Simulation summary

Compound & Symmetry & Case & Theory & Remark & Result & measured \\
\hline
HfZrN2 & P63/mmc & - & vdW-DF3-opt1 & - & ΔH_f -2.1 eV atom⁻¹ & - \\
ScNbV2P2 & I4mm & - & r2SCAN meta-GGA & - & average volume per atom 15 A^3/atom & - \\
Al2Se2Te & I41md & - & GGA-PBEsol & - & bulk modulus K 24 GPa & - \\
SnSiSe3 & R-3 & - & GGA-PBEsol & - & ΔH_f -0.3 eV atom⁻¹ & - \\
Sc2ZrGaO & P4/mmm & - & MACE-MPA-0 (machine-learned potential) & - & G_VRH 60.37 GPa; modulus of elasticity (Hill average) 153.3 GPa; elastic constant C11 189.9 GPa; elastic constant C12 76.06 GPa; elastic constant C13 67.93 GPa; elastic constant C33 194.6 GPa & - \\
aluminum phosphide & P42/mnm & +3% biaxial strain in the (100) plane & r2SCAN meta-GGA & - & calculated VBM–CBM gap 1.7 eV & unstrained AlP (phase not stated): band gap = 2.45 eV (approximate) \\
W2TaB2 & P4/mbm & - & DFT-LDA & - & average volume per atom 12 A^3/atom & - \\
MoCo4Al3 & P4/mmm & - & GGA-PBEsol & - & lowest zone-centre optic mode frequency (negative when imaginary) 161.7 cm⁻¹ & - \\
SrMg2Cu2 & I4/mmm & - & MS1 & - & ΔH_f -0.1 eV atom⁻¹ & - \\
Ti2V3Mn & R-3m & - & PET-OMat-S (machine-learned potential) & - & lowest zone-centre optic mode frequency (negative when imaginary) 143.3 cm⁻¹ & - \\
CuAsS & P-3m1 & -2.4% biaxial strain in the (10-10) plane & HISS & without LO-TO splitting & ω_max(Γ) 509 cm⁻¹ & - \\
RhCu3 & Pmm2 & - & GGA-PBEsol & without LO-TO splitting & ω_max(Γ) 273 cm⁻¹ & - \\
Ag4SiGeSe2S4 & Cm & - & r2SCAN meta-GGA & - & ΔH_f -0.3 eV atom⁻¹ & - \\
Zr2Al & I4/mcm & +4.5% uniaxial strain along [100], other dimensions held & r2SCAN meta-GGA & without LO-TO splitting & ω_max(Γ) 357 cm⁻¹ & - \\
niobium monosulfide & P-6m2 & - & HSE06 hybrid DFT & - & N(E) within ~0.2 eV of E_F 0.485 states/eV per atom; mean Fermi speed 7.429 10⁵ m/s & - \\
Ba2MgAl2As4 & C2/m & - & r2SCAN meta-GGA & - & average volume per atom 26 A^3/atom & - \\
calcium metaniobate & C2/m & - & MACE-MPA-0 (machine-learned potential) & - & bulk modulus K 90 GPa & - \\
LaPdZnGa2 & F222 & - & DFT-LDA & - & calculated VBM–CBM gap 0.0 eV & - \\
Cu3AsSe2S2 & Cmm2 & - & r2SCAN meta-GGA & - & ΔH_f -0.2 eV atom⁻¹ & - \\
V2Zn5In & C222 & - & r2SCAN meta-GGA & - & N(E) within ~0.2 eV of E_F 0.343 states/eV per atom; spin polarization around the Fermi energy -87.52 %; largest single-site spin moment (m_max) 2.250 μ_B & - \\
B3N2P & I-4m2 & -2.4% uniaxial strain along [110] & r2SCAN meta-GGA & - & average volume per atom 8 A^3/atom & - \\
Sc3Li2Zn & P4/mmm & - & HSE06 hybrid DFT & - & lowest zone-centre optic mode frequency (negative when imaginary) 79.78 cm⁻¹ & - \\
Cu4TiTe4 & I-42m & at 2 GPa & TASK & - & calculated VBM–CBM gap 1.2 eV & - \\
PtMn & Pm-3m & - & HSE12 & not the ground state & average volume per atom 15 A^3/atom & PtMn (P4/mmm): volume = 14.66 Å³/atom (diffraction) \\
Al2NP & P3m1 & at 3 GPa & r2SCAN meta-GGA & - & lowest zone-centre optic mode frequency (negative when imaginary) 68.98 cm⁻¹ & - \\
CdMg3S3Se & R3m & - & SevenNet-0 (machine-learned potential) & - & lowest zone-centre optic mode frequency (negative when imaginary) 41.50 cm⁻¹ & - \\
Hf2Pt2GaSb & I-42d & - & r2SCAN meta-GGA & - & lowest zone-centre optic mode frequency (negative when imaginary) 95.66 cm⁻¹; average κ_L at 300 K 11.93 W/mK; lattice thermal conductivity κ_⊥ (normal to c) at 300 K 12.16 W/mK; c-axis lattice thermal conductivity at 300 K 11.46 W/mK; isotropic average of the lattice thermal conductivity tensor at 300 K in the absence of isotopic disorder 12.04 W/mK & - \\
CaAu2Ge2 & I4/mmm & on the lattice of CaPd2Ge2 & HSE06 hybrid DFT & - & N(E) within ~0.2 eV of E_F 0.240 states/eV per atom & - \\
In2P2S2Te5Se & P1 & - & HSE06 hybrid DFT & - & calculated lowest direct band-gap energy E_dir 1.427 eV & - \\
cinnabar (mercury sulfide) & - & +3% biaxial strain in the (0001) plane, other dimensions held & DD-r2SCANH & - & calculated lowest direct band-gap energy E_dir 2.731 eV & unstrained HgS (P3221): band gap = 2.27 eV (roughly, an optical gap, at an unstated temperature) \\
Ra2YMoO6 & Fm-3m & - & r2SCAN meta-GGA & - & average volume per atom 15 A^3/atom & - \\
kesterite-type copper zinc germanium sulfide & - & -3% biaxial strain in the (110) plane & rev-vdW-DF2 & - & average volume per atom 18 A^3/atom & - \\